Computed values

BaSiN2 [Cmce, orthorhombic], (001) slab, 3.8 Å thick; HSE06@PBE; calculated min. direct gap: 2.402 eV [experiment: bulk BaSiN2 (Cmce): band gap 4.1 eV (powder, diffuse reflectance)]
AgCd [R-3m, rhombohedral]; r²SCAN+rVV10; average DOS within approximately ±0.4 eV of the Fermi level: 0.254 states/eV per atom